Simulation summary

We ran MS2 on 8H-SiC and found that its calculated largest gap near EF is 2.080 eV and its calculated HOMO-LUMO energy gap ΔEHL is 2.080 eV. In the lab, it shows a band gap of 2.86 eV (8H, indirect, exciton gap).
When AuBr [P42/ncm] (under +1.2% of biaxial strain in the (001) plane) is calculated with DFT (r2SCAN), the calculated largest gap near EF is 1.891 eV and the calculated HOMO-LUMO energy gap ΔEHL is 1.891 eV.
When Mo2WS5Se [P3m1] is calculated with PBE+D3(BJ), the calculated largest gap near EF is 0.725 eV and the calculated HOMO-LUMO energy gap ΔEHL is 0.725 eV.
We ran r2SCAN+rVV10 on S1 Se1 Te2 W2 [P3m1] and found that its calculated largest gap near EF is 0.786 eV and its calculated HOMO-LUMO energy gap ΔEHL is 0.786 eV.
When the point defect V_Ga⁰ (site 2 of 2) in Al1 Ga2 N4 Sc1 [R3m] ((0001)-oriented, in-plane biaxial strain of +0.8%, supercell size 32 atoms) is calculated with DFT (PBEsol) (remark: doubtful: the moment doesn't fit the electron count, so bands are partly filled on this k-mesh), the calculated largest gap near EF is 1.136 eV and the calculated HOMO-LUMO energy gap ΔEHL is 0.000 eV.
We ran DFT (PBEsol) on Al1 Ga2 In1 P4 [P-4m2] and found that its calculated largest gap near EF is 1.328 eV and its calculated HOMO-LUMO energy gap ΔEHL is 1.328 eV.
When TaNbO5 [P2/m] is calculated with DFT (PBEsol), the calculated largest gap near EF is 2.662 eV and the calculated HOMO-LUMO energy gap ΔEHL is 2.662 eV.
We ran PBE0 on the point defect Zr_Y in Nb1 O4 Y1 [P2/c] (1 in every 4 substituted) and found that its calculated largest gap near EF is 3.296 eV, its calculated HOMO-LUMO energy gap ΔEHL is 2.013 eV, its net magnetic moment of the simulation cell (spin only) is 1 Bohr magnetons and its largest atomic spin magnetic moment is 0.822 Bohr magnetons. Measurements on undoped Nb1 O4 Y1 (monoclinic fergusonite, C2/c) find a band gap of 4.56 eV (powder, 300 K, diffuse reflectance).